DFT results

Formula	Space group	System	Method	Remark	Volume [Å3/atom]	observed
RbYO2	P63/mmc	at 10 GPa	DFT-LDA	-	14.8	-
C6H4F8N2O6	P-1	+0.8% biaxial strain in the (100) plane	r2SCAN+D3(BJ)	-	10.7	unstrained C6H4F8N2O6 (P-1): volume 11.69 Å³/atom (293 K, diffraction)
Hg1 S1	R3m	-	r2SCAN meta-GGA	-	26.1	Hg1 S1 (F-43m): volume 25.05 Å³/atom (diffraction)
Ag3 Cu2 Sc6 Zn1	I4mm	-	DFT (PBEsol)	-	18.2	-
Zn2Pb4I11Br	Pm	-	rVV10	-	40.7	-
HfFe2Al	Pm-3m	-	DFT (PBEsol)	-	13.2	-
Hg4 Mg1 S2 Se3	R3m	-1.5% biaxial strain in the (0001) plane	BEEF-vdW	-	28.7	-
C2 Mo1 Nb1	P-6m2	at 5 GPa	MACE-MPA-0 (machine-learned potential)	doubtful: it relaxed to a cell whose proportions differ from the given one's by over 8%	10.6	-
Ag2InO4	I41/a	-	DFT (PBEsol)	-	11.9	-
Sc3Co2Ga	P4/mmm	spins alternating (110) planes	BEEF-vdW	-	16.5	-
CHN	I4mm	at 2 GPa	HSE06+D3	-	11.4	-
Al2 B3 Ga2 N7	R3m	-	MACE-MPA-0 (machine-learned potential)	-	8.8	-
HfZr2S5Te	P1	-	r2SCAN+D3(BJ)	-	24.5	-
Cu1 In4	Im-3m	-	DFT (PBEsol)	-	23.5	-
SrSn2Sb2	R-3m	-	LAK	-	36.0	-
In3GaSb4Se4Te8	Pm	-	rev-vdW-DF2	-	29.6	-
Sn3SeTe2	P-3m1	-0.5% uniaxial strain along [0001]	PET-OMAD-S (machine-learned potential)	-	29.3	-
Hf1 O8 P2 Sr1	P-3m1	-	BEEF-vdW	-	14.5	-
Ca1 Ga1 Sn4	Immm	-	PET-OMat-S (machine-learned potential)	-	27.2	-
B1 Ga2 In1 Sb4	R3m	-	r2SCAN meta-GGA	-	27.7	-
La3 Mg3 Ni1 Pd2	P-62m	-1% biaxial strain in the (10-10) plane	r2SCAN meta-GGA	-	23.3	-
Au	Fm-3m	-	PET-OMat-S (machine-learned potential)	-	17.9	volume 16.88 Å³/atom (293 K, diffraction)
K2 O7 Pb1 Sn2 Sr1	P3	-	SevenNet-0 (machine-learned potential)	-	21.6	-
Co1 Ge1 Mn2	F-43m	at 12 GPa	DFT-LDA	-	10.4	-
RuCo2Si4	R-3m	-	DFT-LDA	-	12.7	-
K1 O1 Tl1	C2/m	-	WC	-	23.3	volume 23.41 Å³/atom (diffraction)
Hf2CrSi2	C2/m	spins alternating (010) planes	DFT (PBEsol)	-	15.8	-
Mg1 Sc4 Se8 Zn1	F-43m	-0.5% biaxial strain in the (001) plane	MACE-MPA-0 (machine-learned potential)	-	24.8	-
Ca1 Co2 Si1 Y1	Imm2	-	MS1	-	18.1	-
cubic GeS	Fm-3m	-	DFT-LDA	-	18.5	GeS (Pnma): volume 20.54 Å³/atom (diffraction)
β-Ga2Se3	-	+0.5% uniaxial strain along [010]	SevenNet-0 (machine-learned potential)	-	26.1	unstrained Ga2Se3 (Cc): volume 24.56 Å³/atom (diffraction)
Sr3MgO	Pm-3m	-	r2SCAN+rVV10	-	29.6	-